Calculated properties

formula & space group & measured & theory & volume [Å³ per atom] \\
\hline
CsNa$_2$TcO$_4$ & I$\bar{4}$2m & - & DFT (r2SCAN) & 17.6 \\
PdAu3In & Cmcm & - & DFT (r2SCAN) & 17.5 \\
LaF$_3$ & P6$_3$/mmc & volume = 13.70 Å³/atom (diffraction) & DFT (r2SCAN) & 13.8 \\
K$_2$TbDyS$_4$ & P2/m & - & r2SCAN+rVV10 & 25.5 \\
HfTaNbIr & F-43m & - & DFT (r2SCAN) & 17.2 \\
Rb2GaAlS4 & Fddd & - & r2SCAN+rVV10 & 27.7 \\
BaRhSn & P2$_1$/c & - & DFT (r2SCAN) & 29.3 \\
Li$_3$Cu$_2$PtO$_6$ & C2/m & - & DFT (r2SCAN) & 9.1 \\
(H$_3$O)Cl·H$_2$O & P2$_1$/c & volume = 9.90 Å³/atom (diffraction) & r2SCAN+rVV10 & 9.5 \\
AuBiSb & C2 & - & r2SCAN+rVV10 & 28.3 \\
NbV$_2$Al & Fm$\bar{3}$m & - & DFT (r2SCAN) & 15.5 \\
FePt$_8$Cu$_2$ & C2/m & - & DFT (r2SCAN) & 14.5 \\
TiNbP & Pnma & - & DFT (r2SCAN) & 15.5 \\
La$_2$Ni$_2$O$_5$ & P4$_2$/m & - & r2SCAN+U & 13.2 \\
FePd9Bi2 & P4/mmm & - & DFT (r2SCAN) & 16.3 \\
YNbIr$_2$Sb$_2$ & Pmn2$_1$ & - & DFT (r2SCAN) & 21.5 \\